Crystal & Symmetry & Theory & Remark & Result & experiment \\
\hline
beta-O7Si2Y2 & C2/m & r²SCAN & doubtful & hole effective mass (harmonic mean over directions) 2.495 m₀ & - \\
Mo3P & I-42m & r²SCAN & - & a-axis length 9.805 Å; lattice constant c 4.821 Å; density 9.138 g cm⁻³; average nearest-neighbor distance 2.467 Å; shortest P–neighbor distance in the first coordination shell 2.435 Å; maximum first-shell bond length around phosphorus 2.507 Å & a = 9.793, c = 4.825 Å (173 K, diffraction), density = 9.07 g/cm³ (tetragonal) \\
AuFeV6 & Pm-3 & SevenNet-l3i5 (machine-learned potential) & - & polycrystalline P-wave velocity 5.333 km/s; transverse sound velocity vt of the polycrystalline aggregate 2.433 km/s; Debye temperature (elastic) 342.4 K & - \\
AlBe3 & P-6m2 & GGA-PBEsol & - & a-axis length 2.477 Å; lattice constant c 8.128 Å; density 2.077 g cm⁻³; average nearest-neighbor distance 2.311 Å & - \\